HSE06 hybrid DFT gives NaTl₂AgMo₉Se₁₁ in No. 9 a net spin moment of 0.00 μB/atom.
r2SCAN meta-GGA gives YBe₃O₃F₃ in No. 146 a shear modulus of 72 GPa and a Young's modulus (Y) of 182 GPa.
r2SCAN+rVV10 predicts that the (3-2-12) surface of CsTaF6 in R-3 has a surface energy per unit area of 0.24 J m-2.
r2SCAN meta-GGA predicts that MgAgSn in No. 216 has a lowest principal plasma energy of 6.82 eV, a principal plasma energy ratio ħω_p,mid/ħω_p,max of 1, a planar-surface αs of 33 %, a T_vis (daylight, 10 nm thick film) of 54 %, a plasmonic figure of merit −ε′/ε″ at 633 nm of 0.00 and an optical reflectivity at a wavelength of 633 nm of 17 %.
r2SCAN meta-GGA gives Ca₃Y₂C₁₀ in No. 12 a volume of 14.9 Å^3/atom.
r2SCAN+rVV10 predicts that silicon phosphide in No. 188 has a calculated min. direct gap of 1.03 eV. Measurements on SiP (Cmc21) find a band gap of 1.71 eV.
r2SCAN meta-GGA predicts that the (021) face of MnFeSi₂ in No. 4 has a surface energy per unit area of 1.91 J m-2.
r2SCAN+rVV10 gives Ba₃Sn₂O₅S₂ in No. 123 an electron effective mass for density of states calculations of 0.24 m0, a hole DOS mass of 2.98 m0, a minimum energy separation to the next conduction band for states near the CBM of 0.68 eV, a m*e along the lightest axis of 0.19 m0, a maximum directional electron effective mass of 0.29 m0 and an abs(Ec↑ − Ec↓) of 0.00 eV.
HSE06 hybrid DFT gives ZnGeN2 in I-42d a volume of 11.3 Å^3/atom. In experiments on ZnGeN2 (Pna21), the volume is 11.40 Å³/atom (diffraction).
r2SCAN meta-GGA predicts that AgCu2TaTe4 in P-42m has a high-frequency dielectric constant ε∞ (r2SCAN) of 8.10.
r2SCAN meta-GGA predicts that NbBi in No. 129 has a formation energy from the elements of -0.05 eV per atom.
r2SCAN+rVV10 predicts that the (112̄0) face of GaAlSi₂As₂ in No. 186 has a surface energy per unit area of 1.13 J m-2.
HSE06 hybrid DFT predicts that W₄Se₅S₃ in No. 160 has a calculated min. direct gap of 2.02 eV.
r2SCAN meta-GGA gives Mg₆B₂N in No. 187 a formation energy from the elements of -0.28 eV per atom.
r2SCAN meta-GGA gives CoAlB4 in Cmmm a volume of 8.1 Å^3/atom.
r2SCAN+rVV10 predicts that HgGeS in No. 44 has a net spin moment of 0.00 μB/atom.
r2SCAN meta-GGA gives Bi₂ZrO₄Cl₂ in No. 139 a formation energy from the elements of -2.13 eV per atom.
Boltzmann equation in PET-MAD, on a structure that the potential relaxed and DFT didn't predicts that barium stannate in No. 221 (temperature: 300) has a proportion of lattice thermal conductivity due to interband phonon tunnelling at 300 K (Boltzmann transport, machine-learned interatomic potential) of 3.19 %, a MLIP-BTE ratio of four-phonon to total scattering for heat-conducting modes at T = 300 K of 10.1 %, a cutoff MFP giving half of the total lattice thermal conductivity at 300 K by the BTE with a machine-learned force field of 12.7 nm, a lattice thermal conductivity along the a axis at 300 K from the Boltzmann transport equation with a machine learning interatomic potential of 8.98 W/m-K, a bb component of the lattice thermal conductivity tensor at 300 K (BTE with MLIP force constants) of 8.98 W/m-K and a lattice thermal conductivity κL in the c direction at 300 K from the phonon BTE with a machine learning interatomic potential of 8.98 W/m-K. Measurements on it find a thermal conductivity of 9.7 W/(m K) (cubic, ceramic, 298 K, about 95% dense, laser flash) and a thermal conductivity of 9.7 W/(m K) (cubic, ceramic, 298 K).
r2SCAN meta-GGA predicts that CaPrMgFeO₆ in No. 4 has a crystallographic density Dx of 5.34 g/cm^3 and an E_compound − E_competing phases of -47 meV atom⁻¹.
HSEsol gives CdZnP₄ in No. 7 a volume of 21.3 Å^3/atom.
AMSET without the carriers' screening of phonons (r2SCAN's bands fitted to HSE06's, with spin-orbit coupling) gives Lu₂GeI₂ in No. 166 (temperature: 900, bands: hse06, carriers: electrons, doping: 19) a S (AMSET, ne = 10¹⁹ cm⁻³, T = 900 K) of -354 μV/K, a maximum n-type power factor at 900 K (AMSET) of 32.4 μW/(cm K²), a maximum n-type power factor along the best axis at 900 K (AMSET) of 48.4 μW/(cm K²), a thermoelectric power factor (PF) anisotropy ratio, best/worst axis, with electron doping optimised for the best axis (AMSET, T = 900 K) of 165.9 and a maximum n-type thermoelectric figure of merit at 900 K for an assumed κL of 1.50.
PBEsol, harmonic gives Na₃Au₂ in No. 167 a lowest Γ-point optical phonon frequency (PBEsol, negative if imaginary) of 23 cm^-1, a highest Γ-point phonon frequency without LO-TO splitting (PBEsol) of 195 cm^-1, a minimum phonon wavenumber over wave vectors that double the unit cell (DFT-PBEsol, negative when imaginary) of -6 cm^-1 and an ω_max (PBEsol phonons) of 200 cm^-1.
r2SCAN meta-GGA gives the (111) surface of ScZrPd6 in Fm-3m a surface energy per unit area of 1.81 J m-2.
r2SCAN+rVV10 predicts that the (101̄1) face of Pt₄Ge₃Sb₂Te₃ in No. 146 has a surface energy per unit area of 1.03 J m-2.
r2SCAN+U predicts that Lu₃BiMo₂O₁₂ in No. 2 has a net spin moment of 0.00 μB/atom.
r2SCAN+D4 gives SbBrF₂ in No. 4 a volume of 23.5 Å^3/atom.
r2SCAN meta-GGA gives CoBeB in No. 189 a shear modulus of 122 GPa and a Young's modulus (Y) of 313 GPa.
r2SCAN meta-GGA gives MgNb6O16 in Cm a net spin moment of 0.00 μB/atom.
r2SCAN meta-GGA predicts that YAg₃In₂ in No. 164 has a bulk modulus of 78 GPa.
r2SCAN meta-GGA gives CrB-type YGe in No. 63 a signed spin polarisation of the current (majority +, minority −) of 0.00 %, a minimum plasma frequency over all directions of 2.02 eV, an intraband plasma frequency maximised over crystal directions of 5.71 eV, an electron mean free path–resistivity product λρ_0 of 18.4 10⁻¹⁶ Ω m², a product of bulk resistivity and mean free path along the most favourable axis of 8.3 10⁻¹⁶ Ω m² and a highest ρλ among the transport axes of 69.8 10⁻¹⁶ Ω m².
r2SCAN meta-GGA gives the (011̄2) face of Co₄Ge₃Sb₆Te₃ in No. 148 (no spin) (remark: may be polar) a surface energy per unit area of 0.95 J m-2.
r2SCAN meta-GGA predicts that the (0001) face of Co₄PtGa₅ in No. 166 has an E_vac − EF of 4.93 eV.